{"formula": "BaNiOSe", "sg": "Cmcm", "xc": "LDA", "near-Fermi-level density of states (DOS, window half-width ≈ 0.2 eV) [states/eV per atom]": 0.752}
{"formula": "wüstite (ferrous oxide)", "case": "+4.5% uniaxial deformation along [111]", "experiment": "FeO (Fm-3m): ordered moment = 4.03 μB (for Fe, for the composition Fe₀.₉₉O, at 8 K, by neutron diffraction, on a powder)", "xc": "PBE", "near-Fermi-level density of states (DOS, window half-width ≈ 0.2 eV) [states/eV per atom]": 0.639, "mean Fermi velocity ⟨vF⟩ [10⁵ m/s]": 2.954, "degree of spin polarisation around EF [%]": -98.20, "maximum local spin moment [μ_B]": 3.443, "ΔE vs. the undeformed cell [meV per atom]": 5.847, "stress along the uniaxial loading direction (positive for tension) [GPa]": 4.021}
{"formula": "KCoF₃ (potassium cobalt trifluoride)", "sg": "P4/mmm", "case": "at a pressure of 1.5 GPa", "experiment": "KCoF3 (P4/mmm) at ambient pressure: ordered moment = 3.33 μB (powder, for Co, neutron diffraction)", "xc": "PBEsol", "near-Fermi-level density of states (DOS, window half-width ≈ 0.4 eV) [states/eV per atom]": 0.686, "maximum local spin moment [μ_B]": 2.628}
{"formula": "WS2", "case": "sheet, +3% biaxial strain in its plane", "xc": "PBEsol", "ΔE vs. the undeformed cell [meV per atom]": 27.62, "average in-plane stress (tensile positive) [N/m]": 4.972}
{"formula": "WS3", "sg": "Pm-3m", "case": "-2.4% biaxial strain in the (111) plane", "xc": "GFN1-xTB (tight binding)", "computed band gap [eV]": 0.00}
{"formula": "Ir₂GeSi", "sg": "Pmn2₁", "xc": "PBEsol", "volume per atom [Å3/atom]": 14.7}
{"formula": "Li₅AuCl₆", "sg": "C2/m", "xc": "PET-MAD-S 1.6 (machine-learned potential)", "volume per atom [Å3/atom]": 18.6}
{"formula": "B2NP", "sg": "R3m", "case": "+0.8% uniaxial strain along [0001]", "xc": "PBEsol", "remark": "without LO-TO splitting", "top zone-centre optical mode [cm-1]": 969}
{"formula": "GeSi2O6", "sg": "C2", "case": "-0.75% biaxial strain in the (100) plane", "xc": "rigid-ion Morse (force field)", "volume per atom [Å3/atom]": 13.6}
{"formula": "ZrNbCN", "sg": "P3m1", "xc": "PBEsol", "near-Fermi-level density of states (DOS, window half-width ≈ 0.2 eV) [states/eV per atom]": 0.201, "mean Fermi velocity ⟨vF⟩ [10⁵ m/s]": 4.850}
{"formula": "SiO2", "sg": "Fd-3m", "experiment": "volume = 15.04 Å³/atom (diffraction)", "xc": "PBE", "volume per atom [Å3/atom]": 17.3}
{"formula": "Zn₂InGa₃O₈", "sg": "R3̄m", "case": "using the Zn₂InAl₃O₈ cell parameters", "xc": "SCAN", "conduction-band effective mass [m_e]": 0.26}
{"formula": "PtSn4-type IrSn₄", "case": "(001) biaxial strain, ε = +0.75%", "xc": "r²SCAN", "length of lattice vector a [Å]": 6.391, "lattice constant b [Å]": 11.75, "unit-cell edge length c [Å]": 6.250, "crystallographic density Dx [g/cm³]": 9.439, "nearest-neighbor distance averaged over all atoms [Å]": 2.767, "shortest Ir–neighbor distance in the first coordination shell [Å]": 2.767}
{"formula": "Hf₃S₄Se₂", "sg": "P3̄m1", "xc": "SevenNet-0+D3(BJ) (machine-learned potential)", "volume per atom [Å3/atom]": 22.2}
{"formula": "HfZrSi₂O₈", "sg": "I4̄m2", "xc": "r²SCAN", "computed lowest direct band-gap energy E_dir [eV]": 5.552}
{"formula": "InGa3Se4", "sg": "P3m1", "xc": "PBE+D3(BJ)", "bulk modulus B [GPa]": 30}
{"formula": "Pb₂SnTiO₆", "sg": "P4mm", "xc": "PBEsol", "conduction-band effective mass [m_e]": 0.49}
{"formula": "TiSnS₄", "sg": "P2/m", "case": "at a pressure of 4 GPa", "xc": "PBE+D3(BJ)", "volume per atom [Å3/atom]": 18.8}
{"formula": "Rb2Te", "sg": "P63/mmc", "case": "at 4.5 GPa", "experiment": "Rb2Te (phase not stated) at ambient pressure: band gap = 3.3 eV", "xc": "HSE06", "computed band gap [eV]": 3.04}
{"formula": "La₂ScAlO₆", "sg": "P4/mmm", "xc": "LDA", "formation energy [eV atom⁻¹]": -3.69}
{"formula": "GeSSe", "sg": "Cc", "xc": "PW91", "remark": "doubtful", "conduction-band effective mass [m_e]": 1.03}
{"formula": "hexagonal YMO", "sg": "P6₃cm", "experiment": "a = 6.13, c = 11.4 Å (hexagonal, 298 K)", "xc": "PBE+U", "length of lattice vector a [Å]": 6.216, "unit-cell edge length c [Å]": 11.54}
{"formula": "Zn₂SbAsO₇", "sg": "C2/m", "xc": "SevenNet-l3i5 (machine-learned potential)", "lowest zone-centre optic mode frequency (negative when imaginary) [cm-1]": 30.11}
{"formula": "Cd₄Hg₂SeS₅", "sg": "P3m1", "case": "(112̄0) biaxial strain, ε = +4.5%", "xc": "Stillinger-Weber (force field)", "volume per atom [Å3/atom]": 26.9}
{"formula": "La₂YAlO₆", "sg": "Amm2", "xc": "r²SCAN", "conduction-band effective mass [m_e]": 0.74}
{"formula": "SiGe", "sg": "Pmma", "case": "+1% biaxial strain in the (010) plane", "xc": "LDA", "computed lowest direct band-gap energy E_dir [eV]": 0.456}
{"formula": "Y₂In₃AlN₆", "sg": "Cm", "xc": "PET-OMAD-S (machine-learned potential)", "lowest zone-centre optic mode frequency (negative when imaginary) [cm-1]": -96.29}
{"formula": "VNbO₄", "sg": "Cmmm", "case": "(010) biaxial strain, ε∥ = +3%, ε⊥ = 0", "xc": "PBE+rVV10L", "near-Fermi-level density of states (DOS, window half-width ≈ 0.2 eV) [states/eV per atom]": 0.571, "degree of spin polarisation around EF [%]": 86.33, "maximum local spin moment [μ_B]": 1.599}
{"formula": "SrPbZr₂O₆", "sg": "Pmm2", "xc": "GW (G0W0@PBEsol)", "computed band gap [eV]": 4.39}
{"formula": "TaMoSe₄", "case": "two-dimensional structure, +3% in-plane uniaxial strain perpendicular to the shortest lattice vector", "xc": "PBE", "length of lattice vector a [Å]": 3.383, "lattice constant b [Å]": 6.085, "nearest-neighbor distance averaged over all atoms [Å]": 2.576, "thickness between the outermost atoms [Å]": 3.327, "shortest Se–neighbor distance in the first coordination shell [Å]": 2.562, "maximum first-shell bond length around selenium [Å]": 2.625}
{"formula": "HgZnTe₂", "sg": "P3m1", "case": "uniaxially strained by +1.5% along [0001], zero transverse strain", "xc": "Stillinger-Weber (force field)", "lowest zone-centre optic mode frequency (negative when imaginary) [cm-1]": 46.62}
{"formula": "Ti₂MnFe", "sg": "P4/mmm", "xc": "r²SCAN", "remark": "doubtful", "near-Fermi-level density of states (DOS, window half-width ≈ 0.2 eV) [states/eV per atom]": 0.576, "mean Fermi velocity ⟨vF⟩ [10⁵ m/s]": 3.800, "degree of spin polarisation around EF [%]": -59.76, "maximum local spin moment [μ_B]": 1.478}